Computed values

Calculations on InGaSTe (C2) with PBEsol yield a volume of 26.8 Å³ per atom.

Calculations on Ta2V (I4/mmm, No. 139) with PET-MAD-S 1.6 (machine-learned potential) yield a volume of 16.7 Å³ per atom.

With PET-OMat-S (machine-learned potential), we obtain for cubic zirconium(III) nitride a volume of 12.1 Å³ per atom. Experimentally, it has a volume of 11.99 Å³/atom (diffraction).

With CHGNet 0.3.0 (machine-learned potential), we obtain for CSi3 (P3m1, No. 156) a volume of 14.1 Å³ per atom.

With PBE+D3(BJ), we obtain for Re4S5Se3 (Pm, No. 6) a volume of 18.3 Å³ per atom.

With PBEsol, we obtain for NaLi4ReO6 (C2, No. 5) a volume of 9.3 Å³ per atom.

Calculations on TiCo6Si6 (P6/mmm, No. 191) with PET-OMat-S (machine-learned potential) yield a volume of 11.7 Å³ per atom.

With vdW-DF-C09, we obtain for Zn7Ag (P-6m2) a volume of 13.7 Å³ per atom.

With SevenNet-0 (machine-learned potential), we obtain for ZrTaNbVC4 (R3m, No. 160) a volume of 11.2 Å³ per atom.

Calculations on In2Al2P3As (Amm2) with PBEsol yield a volume of 23.4 Å³ per atom.

Calculations on Ba3Pb2Ge7 (C2/m) with PET-OMAD-S (machine-learned potential) yield a volume of 26.4 Å³ per atom.

Calculations on Cs3K (Fm-3m) with SCAN yield a volume of 106.9 Å³ per atom.

Calculations on Nb2TiC3 (Immm, No. 71) with PET-OMat-S (machine-learned potential) yield a volume of 11.0 Å³ per atom.

Calculations on NaLiH4O2Cl2 (Cmcm) with r2SCAN yield a volume of 12.5 Å³ per atom.

With PBE+D3(BJ), we obtain for 2H-tantalum disulphide a volume of 18.9 Å³ per atom. Experimentally, it has a volume of 19.18 Å³/atom (diffraction).

With PET-OMat-S (machine-learned potential), we obtain for RuCoAl2 (P4/mmm, No. 123) a volume of 12.7 Å³ per atom.